DFT results

- GaGe (F-43m), with the lattice vectors of SnGe: MACE-MPA-0 (machine-learned potential) shear modulus (VRH average) 15.15 GPa, Hill-averaged Young's modulus 36.62 GPa, elastic constant C11 33.01 GPa, elastic constant C12 14.88 GPa, elastic constant C44 21.38 GPa
- MgO (F-43m): rigid-ion Morse (force field) shear modulus (VRH average) 29.96 GPa, Hill-averaged Young's modulus 83.04 GPa, energy difference ΔE with respect to the wurtzite phase 23.48 meV atom⁻¹, ν (Hill average) 0.386, longitudinal sound speed in the polycrystalline material 7.645 km/s, transverse elastic wave velocity in the polycrystal 3.295 km/s; vs experimental value: MgO (Fm-3m): Poisson's ratio = 0.185 (isotropic average of measured elastic constants), longitudinal speed of sound = 9.692 km/s; MgO (cubic, Fm-3m): shear modulus = 128 GPa (polycrystal, 293 K); MgO (phase not stated): Young's modulus = 310 GPa (single crystal, 298 K, whisker, along whisker axis); MgO (rock salt, Fm-3m): transverse speed of sound = 6.05 km/s (polycrystal)
- Mg4ZrGeO8 (C2/m): SevenNet-l3i5 (machine-learned potential) shear modulus (VRH average) 64.08 GPa, Hill-averaged Young's modulus 165.7 GPa, ν (Hill average) 0.293, longitudinal sound speed in the polycrystalline material 7.385 km/s, transverse elastic wave velocity in the polycrystal 3.999 km/s, θ_D^el 588.3 K
- NaCl-type strontium monosulfide: AM05 shear modulus (VRH average) 33.56 GPa, Hill-averaged Young's modulus 82.42 GPa, elastic constant C11 114.7 GPa, elastic constant C12 18.34 GPa, elastic constant C44 26.26 GPa
- germanium (Ge), at 1.5 GPa: Tersoff (force field) shear modulus (VRH average) 59.30 GPa, Hill-averaged Young's modulus 143.4 GPa, elastic constant C11 145.9 GPa, elastic constant C12 50.46 GPa, elastic constant C44 68.58 GPa, ν (Hill average) 0.209; vs experimental value: Ge (Fd-3m): Young's modulus = 131.6 GPa (isotropic aggregate from single-crystal elastic data); Ge (Fd-3m) at ambient pressure: C11 = 129.8 GPa (single crystal, 298 K), C12 = 48.3 GPa (single crystal, 300 K), C44 = 67 GPa (single crystal, 293 K, ultrasonic), Poisson's ratio = 0.279; Ge (cubic, Fd-3m) at ambient pressure: shear modulus = 53.82 GPa (298 K)
- CuPt-ordered AlAs2Ga: GGA-PBEsol shear modulus (VRH average) 40.41 GPa, Hill-averaged Young's modulus 102.0 GPa, energy relative to the Pmn21 phase -8.55 meV atom⁻¹
- GeSi (Imm2): GFN1-xTB (tight binding) shear modulus (VRH average) 39.06 GPa, Hill-averaged Young's modulus 100.2 GPa
- aurous sulfate (Au2SO4) (Fddd): PBE+D3(BJ) shear modulus (VRH average) 10.62 GPa, Hill-averaged Young's modulus 29.42 GPa, ν (Hill average) 0.385
- HfSi2O6 (C2): GGA-PBE shear modulus (VRH average) 23.10 GPa, Hill-averaged Young's modulus 54.25 GPa
- Ag3Cu3Sn2 (Pm): PET-OMAD-S (machine-learned potential) shear modulus (VRH average) 32.49 GPa, Hill-averaged Young's modulus 88.21 GPa
- Ga2PAs (R3m), on the lattice of In2PAs: PET-OMat-S (machine-learned potential) shear modulus (VRH average) 29.77 GPa, Hill-averaged Young's modulus 56.59 GPa, elastic constant C11 57.41 GPa, elastic constant C12 -1.84 GPa, elastic constant C13 -4.38 GPa, elastic constant C33 60.84 GPa
- P4TlY3Zn (P-43m): PET-OMAD-S (machine-learned potential) shear modulus (VRH average) 8.60 GPa, Hill-averaged Young's modulus 24.17 GPa, elastic constant C11 63.91 GPa, elastic constant C12 32.15 GPa, elastic constant C44 5.56 GPa
- CuSSeTl (Pmm2): PET-MAD-S 1.6 (machine-learned potential) shear modulus (VRH average) 19.68 GPa, Hill-averaged Young's modulus 53.43 GPa, ν (Hill average) 0.357, longitudinal sound speed in the polycrystalline material 3.668 km/s, transverse elastic wave velocity in the polycrystal 1.728 km/s, θ_D^el 201.1 K
- Si3Sn5 (P-43m): DFT-LDA shear modulus (VRH average) 37.83 GPa, Hill-averaged Young's modulus 93.68 GPa, elastic constant C11 96.81 GPa, elastic constant C12 41.06 GPa, elastic constant C44 46.42 GPa, ν (Hill average) 0.238
- TaNbP2 (Imm2): PET-OMAD-S (machine-learned potential) shear modulus (VRH average) 106.2 GPa, Hill-averaged Young's modulus 267.8 GPa, ν (Hill average) 0.261, longitudinal sound speed in the polycrystalline material 6.038 km/s, transverse elastic wave velocity in the polycrystal 3.435 km/s, θ_D^el 456.1 K
- Hf3N7TiZr3 (I4mm): PET-MAD-S 1.6 (machine-learned potential) shear modulus (VRH average) 132.4 GPa, Hill-averaged Young's modulus 331.7 GPa, elastic constant C11 392.9 GPa, elastic constant C12 200.8 GPa, elastic constant C13 81.89 GPa, elastic constant C33 491.8 GPa
- AgAl2Co (P3m1): EAM (force field) (remark: doubtful: it relaxed to a cell whose proportions differ from the given one's by over 8%) shear modulus (VRH average) 36.76 GPa, Hill-averaged Young's modulus 98.62 GPa, elastic constant C11 176.7 GPa, elastic constant C12 93.41 GPa, elastic constant C13 68.18 GPa, elastic constant C33 136.2 GPa
- Fe2PdTi (P4mm): MACE-MPA-0 (machine-learned potential) shear modulus (VRH average) 50.51 GPa, Hill-averaged Young's modulus 136.2 GPa, elastic constant C11 184.0 GPa, elastic constant C12 135.1 GPa, elastic constant C13 127.5 GPa, elastic constant C33 196.2 GPa
- FeLaLu2O6 (Amm2): CHGNet 0.3.0 (machine-learned potential) shear modulus (VRH average) 46.09 GPa, Hill-averaged Young's modulus 125.6 GPa, ν (Hill average) 0.362, longitudinal sound speed in the polycrystalline material 5.171 km/s, transverse elastic wave velocity in the polycrystal 2.403 km/s, θ_D^el 339.8 K
- Hf3VO8 (Pmmm): PET-OMat-S (machine-learned potential) shear modulus (VRH average) 107.6 GPa, Hill-averaged Young's modulus 283.4 GPa, ν (Hill average) 0.317, longitudinal sound speed in the polycrystalline material 6.529 km/s, transverse elastic wave velocity in the polycrystal 3.379 km/s, θ_D^el 514.4 K
- elemental silicon (Si): GGA-PBEsol shear modulus (VRH average) 61.77 GPa, Hill-averaged Young's modulus 151.3 GPa, elastic constant C11 154.8 GPa, elastic constant C12 59.96 GPa, elastic constant C44 73.72 GPa; vs experimental value: shear modulus = 68.1 GPa (Voigt average of single-crystal constants), Young's modulus = 160 GPa (diamond), C11 = 165 GPa (diamond, single crystal), C12 = 63.93 GPa (diamond, 298 K, p-type, 410 ohm cm, ultrasound), C44 = 79.6 GPa (diamond, single crystal, pure)
- epsilon-indium(II) selenide: PBE+D3(BJ) shear modulus (VRH average) 15.22 GPa, Hill-averaged Young's modulus 38.64 GPa, energy relative to the C2/m phase 0.52 meV atom⁻¹
- CdCl4Zn (P2/m): PBE+D3(BJ) shear modulus (VRH average) 10.94 GPa, Hill-averaged Young's modulus 28.41 GPa, ν (Hill average) 0.298
- N5TaTi4 (Immm): SevenNet-0 (machine-learned potential) shear modulus (VRH average) 119.9 GPa, Hill-averaged Young's modulus 317.4 GPa, ν (Hill average) 0.324, longitudinal sound speed in the polycrystalline material 7.867 km/s, transverse elastic wave velocity in the polycrystal 4.017 km/s, θ_D^el 624.3 K
- In5Sb3Bi2 (R3m): PET-OMat-S (machine-learned potential) shear modulus (VRH average) 13.41 GPa, Hill-averaged Young's modulus 35.52 GPa, elastic constant C11 55.74 GPa, elastic constant C12 25.25 GPa, elastic constant C13 19.41 GPa, elastic constant C33 63.51 GPa
- rocksalt indium mononitride (Fm-3m): GGA-PBEsol shear modulus (VRH average) 104.8 GPa, Hill-averaged Young's modulus 263.1 GPa, elastic constant C11 287.8 GPa, elastic constant C12 124.9 GPa, elastic constant C44 124.1 GPa, ν (Hill average) 0.255
- IrCu (P-1): PET-OMAD-S (machine-learned potential) shear modulus (VRH average) 51.59 GPa, Hill-averaged Young's modulus 143.4 GPa, ν (Hill average) 0.390, longitudinal sound speed in the polycrystalline material 4.263 km/s, transverse elastic wave velocity in the polycrystal 1.812 km/s, θ_D^el 256.0 K
- Ge2Si2Ti3W (Pm): PET-OMat-S (machine-learned potential) shear modulus (VRH average) 57.22 GPa, Hill-averaged Young's modulus 151.7 GPa, ν (Hill average) 0.326, longitudinal sound speed in the polycrystalline material 5.593 km/s, transverse elastic wave velocity in the polycrystal 2.845 km/s, θ_D^el 380.5 K
- lutetium orthotantalate (LuTaO4) (Pmn21): SevenNet-l3i5 (machine-learned potential) shear modulus (VRH average) 21.89 GPa, Hill-averaged Young's modulus 61.45 GPa, ν (Hill average) 0.404, longitudinal sound speed in the polycrystalline material 4.983 km/s, transverse elastic wave velocity in the polycrystal 2.004 km/s, θ_D^el 243.7 K
- Si5Sn (Cmc21): GFN1-xTB (tight binding) shear modulus (VRH average) 29.28 GPa, Hill-averaged Young's modulus 77.38 GPa, ν (Hill average) 0.321, empirically predicted hardness H_V 4.421 GPa, longitudinal sound speed in the polycrystalline material 6.207 km/s, transverse elastic wave velocity in the polycrystal 3.184 km/s
- Mo4S3Se3Te2 (Pm): PET-MAD-S 1.6+D3(BJ) (machine-learned potential) shear modulus (VRH average) 34.71 GPa, Hill-averaged Young's modulus 82.65 GPa, ν (Hill average) 0.191
- wurtzite cadmium monoxide: DFT-LDA shear modulus (VRH average) 15.08 GPa, Hill-averaged Young's modulus 43.32 GPa, elastic constant C11 152.7 GPa, elastic constant C12 122.4 GPa, elastic constant C13 104.8 GPa, elastic constant C33 107.7 GPa